Calculated properties

CdGa$_{2}$Se$_{2}$Te$_{2}$ in #5, same cell size and shape as MgGa$_{2}$Se$_{2}$Te$_{2}$; HSE06; calculated band gap 1.9 eV
ordered BaLaIn$_{0.5}$Ga$_{1.5}$Al$_{2}$ in #107; PBEsol; lowest optical phonon at the zone centre (negative if imaginary) 59.46 cm⁻¹
Ta$_{4}$Mn in #87; PBEsol; volume 16 Å³ per atom
Hf$_{4}$AuZn in #65; HSE06; calculated band gap 0.0 eV
AlPOTe$_{3}$ in #1; MACE-MPA-0 (machine-learned potential); volume 30 Å³ per atom
ordered SrSe$_{0.75}$Te$_{0.25}$ in #139; PBEsol+D3; energy of formation -2.0 eV per atom
TaPd5 in Cmmm; SevenNet-l3i5 (machine-learned potential) (remark: without LO-TO splitting); top optical phonon 202 cm⁻¹
InAl$_{2}$N$_{3}$ in #44; SOGGA11-X; calculated smallest direct gap 4.953 eV
AlCu in I41/amd; PBEsol; resistivity at 300 K 7 μΩ cm [observed: AlCu (C2/m): resistivity 11.4 μΩ cm]
Tl$_{2}$PbICl$_{3}$ in #8; r²SCAN (remark: doubtful: it relaxed to a cell whose proportions differ from the given one's by over 8%); volume 38 Å³ per atom
CsCdHgGaSe$_{4}$ in #5; SevenNet-0 (machine-learned potential) (remark: doubtful: the cell and its end members may not have kept one structure); energy of mixing from CsHg2GaSe4 and CsCd2GaSe4 in the I222 structure 18.21 meV/atom
ordered Cs$_{0.5}$Na$_{0.5}$HI$_{2}$ in #97; HSE06; calculated band gap 3.9 eV
FrNa$_{2}$AsSe$_{4}$ in #121; r²SCAN+D3(BJ) (remark: without LO-TO splitting); top optical phonon 291 cm⁻¹
GaAl$_{2}$Sb$_{3}$ in #21; PBEsol; transverse speed of sound in a polycrystal 2.520 km/s; elastic Debye temperature 271.2 K
CsGaTe$_{2}$ in #15; vdW-DF3-opt2; calculated band gap 1.2 eV
ZnYScSSe3 in P1, on the lattice of ZnScInSSe3; r²SCAN (remark: without LO-TO splitting); top optical phonon 345 cm⁻¹
NaAgF$_{2}$ in #194; PBEsol; calculated band gap 1.4 eV
Mg$_{2}$GaSi in #38; r²SCAN; density of states within about 0.2 eV of the Fermi level 0.166 states/eV per atom; mean Fermi velocity 9.800 10⁵ m/s; Drude plasma energy (mean over directions) 4.825 eV; resistivity times mean free path, ρλ (mean over directions) 22.81 10⁻¹⁶ Ω m²
ordered In$_{0.6}$Ga$_{0.4}$As$_{0.2}$P$_{0.8}$ in #44; r²SCAN; lowest optical phonon at the zone centre (negative if imaginary) 48.59 cm⁻¹; mean lattice thermal conductivity at 300 K 20.87 W/(m K); mean lattice thermal conductivity at 300 K with a single isotope of each element 21.11 W/(m K)
GeHf3O8 in P2/m; HSE06; calculated smallest direct gap 4.318 eV
ordered Rb$_{0.6}$Li$_{0.4}$I in #71; r²SCAN+D3(BJ)-ATM; energy of formation -1.8 eV per atom
Pb$_{5}$C$_{4}$Ge in #119, +1% (001) biaxial strain; HSE06; calculated band gap 0.0 eV
ordered Al$_{0.5}$In$_{0.5}$Te$_{0.5}$S$_{2.5}$ in #1; PET-MAD-S 1.6 (machine-learned potential); energy of formation -0.6 eV per atom
ordered Sr$_{0.5}$Ca$_{0.5}$HfO$_{3}$ in #44; MS0; energy of formation -3.6 eV per atom
ordered Ge$_{0.25}$Si$_{0.75}$ in #51; PBEsol on HSE06 bands + SOC (remark: doubtful); electron mobility at 300 K (mean over directions) 962.7 cm²/(V s); electron mobility at 300 K (along the stress) 1482 cm²/(V s); electron mobility at 300 K (across the stress, on average) 703.0 cm²/(V s); hole mobility at 300 K (mean over directions) 1437 cm²/(V s); hole mobility at 300 K (along the stress) 2449 cm²/(V s); hole mobility at 300 K (across the stress, on average) 931.1 cm²/(V s)
NbSn3S8 in P-3m1, at 2 GPa; HISS; calculated band gap 0.0 eV
Nb$_{5}$Ga in #10, +1.5% [100] uniaxial strain, lateral dimensions fixed; r²SCAN; mean distance to the nearest neighbour 2.816 Å; shortest distance from Nb to its first shell of neighbours 2.783 Å; longest distance from Nb to its first shell of neighbours 3.441 Å
Hf$_{3}$MnP$_{4}$ in #156; HSE06; energy of formation -1.0 eV per atom
A15 Mo$_{3}$Ge in #223; r²SCAN; bulk modulus 253 GPa
Ca2AuO2Br in R-3m; SevenNet-0 (machine-learned potential) (remark: without LO-TO splitting); top optical phonon 516 cm⁻¹
Ni3Sn-type Sc$_{3}$In; PET-OMAD-S (machine-learned potential); volume 22 Å³ per atom [observed: volume 23.13 Å³/atom (diffraction)]
La5YAu4Ga2 in I4mm; PET-OMat-S (machine-learned potential); shear modulus (Hill average) 23.74 GPa; Young's modulus (Hill average) 63.10 GPa; elastic constant C11 98.61 GPa; elastic constant C12 45.22 GPa; elastic constant C13 43.72 GPa; elastic constant C33 91.66 GPa